| compound | space group | case | method | remark | result | experiment |
|---|---|---|---|---|---|---|
| RuSe2 | Pa-3 | (001) surface, 9.0 Å film | DFT-PBEsol | - | electron affinity 4.38 eV | - |
| Cu3Ge | I4/mmm | - | hybrid DFT (HSE06) | - | calculated band gap 0.00 eV | - |
| chalcopyrite CuBSe$_{2}$ | - | P on the Cu site, on 1 of 8 sublattice sites | DFT (r2SCAN) | doubtful: a label or description may not fit the structure that was computed | mean distance from the doped site to its 4 nearest neighbours 2.434 Å | - |
| orthorhombic Ni$_{8}$Sn$_{2}$Sb | Immm | (0 0 1)-oriented surface, 16.4-Å-thick slab | hybrid DFT (HSE06) | - | density of states within about 0.2 eV of the Fermi level 0.404 states/eV per atom | - |
| cubic CaCu$_{3}$Si$_{4}$O$_{12}$ | Im$\bar{3}$ | - | DFT-PBEsol | - | largest spin moment on one atom 0.623 μB; Poisson's ratio (Hill average) 0.230; longitudinal speed of sound in a polycrystal 9.635 km/s; transverse speed of sound in a polycrystal 5.706 km/s; elastic Debye temperature 927.1 K | - |
| rhombohedral BaRh$_{2}$Zn | R3m | (11$\bar{2}$0)-oriented surface, 8.7-Å-thick slab | HISS+SOC | - | density of states within about 0.2 eV of the Fermi level 0.335 states/eV per atom | - |
| CaO2 | Pna21 | - | DFT-PBEsol | - | calculated band gap 3.50 eV | - |
| Ga5AlPSb5 | P1 | As substituting for Sb (site 5 of 5), 1 in 10 | rev-vdW-DF2 | doubtful: it includes the strain energy of another functional's geometry | substitution energy -0.44 eV | - |
| orthorhombic Al$_{2}$VO$_{5}$ | Cmcm | (0 0 1)-oriented surface, 4.8-Å-thick slab | N12 | - | magnetic moment 0.12 μB/atom | - |
| cubic AuCuSi | F$\bar{4}$3m | Pt on the Cu site, on 1 of 8 sublattice sites | hybrid DFT (HSE06) | - | density of states within about 0.4 eV of the Fermi level 0.318 states/eV per atom | - |
| epsilon-Fe$_{5}$Al$_{8}$ | - | - | LAK | - | density of states within about 0.4 eV of the Fermi level 0.403 states/eV per atom; spin polarisation near the Fermi level -35.58 %; largest spin moment on one atom 2.328 μB | - |
| Cd4S3Te | Cm | Cl substituting for Te, 1 in 4 | SevenNet-l3i5 (machine-learned potential) | - | substitution energy -0.87 eV | - |
| tetragonal MoAl | P4/nmm | (1 0 0)-oriented surface, 8.0-Å-thick slab | DFT-PBEsol | - | work function 4.18 eV | - |
| HfNbSnS6 | P312 | - | r2SCAN+D3(BJ) | - | formation energy -1.17 eV/atom | - |
| CaPd$_{2}$Sn | - | slab cut parallel to the (100) plane, roughly 8 angstroms thick, using the ordered phase's crystallographic axes | DFT-PBEsol | - | work function 3.39 eV | - |
| tetragonal Rb$_{2}$AuBr$_{4}$ | P4/mmm | - | DFT (r2SCAN) | - | calculated band gap 0.00 eV | - |
| trigonal TiWN$_{2}$ | P3m1 | (11$\bar{2}$0)-oriented surface, 7.6-Å-thick slab | vdW-DF3-opt2 | - | work function 4.03 eV | - |
| rhombohedral Pt$_{2}$Cu$_{2}$Al | R$\bar{3}$m | - | MS-B86bl | - | density of states within about 0.4 eV of the Fermi level 0.583 states/eV per atom | - |
| tetragonal IrRh$_{3}$ | I4/mmm | (1 0 0)-oriented surface, 9.5-Å-thick slab | hybrid DFT (HSE06) | - | calculated band gap 0.00 eV | - |
| trigonal BaCuO$_{2}$ | P3$_{1}$21 | neutral Ba monovacancy, 36-site supercell | hybrid DFT (HSE06) | - | density of states within about 0.4 eV of the Fermi level 0.254 states/eV per atom | - |
| hcp Hf | - | - | DFT (LDA) | - | volume 20.9 Å³/atom | volume 22.35 Å³/atom (diffraction) |
| Ga2Al5As7 | Imm2 | neutral Al interstitial, 28-atom cell, from the pure elements | DFT (LDA) | doubtful: it includes the strain energy of another functional's geometry | formation energy 2.76 eV | - |
| Zr6CO2 | P-31m | (10-10) surface, 19.5 Å film | r2SCAN+rVV10 | - | work function 3.17 eV | - |
| AgVO3 | C2/c | Ta substituting for V, 1 in 8 | GAM | doubtful: it includes the strain energy of another functional's geometry | substitution energy -1.04 eV | - |